Simulation summary

| Crystal | Space group | Case | Method | Remark | Result | observed |
|---|---|---|---|---|---|---|
| WTa3N4 | P-3m1 | - | PET-OMAD-S (machine-learned potential) | - | bulk modulus 333 GPa | - |
| NiZnPb2 | P-3m1 | - | PET-OMat-S (machine-learned potential) | without LO-TO splitting | highest zone-center phonon 207 cm-1 | - |
| Cu2ScGaO4 | P-3m1 | - | r2SCAN meta-GGA | - | bulk modulus 159 GPa | - |
| ScSbO3 | R3m | - | MACE-MPA-0 (machine-learned potential) | - | shear modulus (Hill average) 36.46 GPa; Young's modulus (Hill average) 95.53 GPa; highest zone-centre vibration of the computed cell 671.8 cm⁻¹; Poisson's ratio (Hill average) 0.310; longitudinal speed of sound in a polycrystal 5.351 km/s; transverse speed of sound in a polycrystal 2.807 km/s | - |
| GaN | P-6m2 | at 10 GPa | DFT-LDA | - | volume 9.3 Å³/atom | GaN (P63mc) at ambient pressure: volume 11.52 Å³/atom (diffraction) |
| Pd4GeSi | P-6m2 | - | DFT (PBE) | - | density 9.791 g/cm³; mean distance to the nearest neighbour 2.572 Å; lattice constant a 4.255 Å; lattice constant c 5.694 Å; mean distance from the Pd site to its first shell of neighbours 2.795 Å | - |
| CdZn3S3Se | Cm | +0.8% biaxial strain in the (001) plane | Stillinger-Weber (force field) | - | volume 22.0 Å³/atom | - |
| W2Mo2S7Se | Cm | - | rev-vdW-DF2 | - | calculated band gap 0.77 eV | - |
| Ta3NiC4 | Immm | - | PET-OMat-S (machine-learned potential) | - | formation energy -0.18 eV/atom | - |
| ScYBiAlO6 | R3 | - | DFT (PBE) | - | electron effective mass 1.46 m_e | - |
| Al2AsP | P-4m2 | uniaxial strain ∥ [110]: -0.5% | GFN1-xTB (tight binding) | - | energy relative to the unstrained cell 0.095 meV/atom; uniaxial stress, positive in tension -0.293 GPa | - |
| Er2Mn13Fe4 | R3m | - | DFT (PBE) | - | volume 13.1 Å³/atom | - |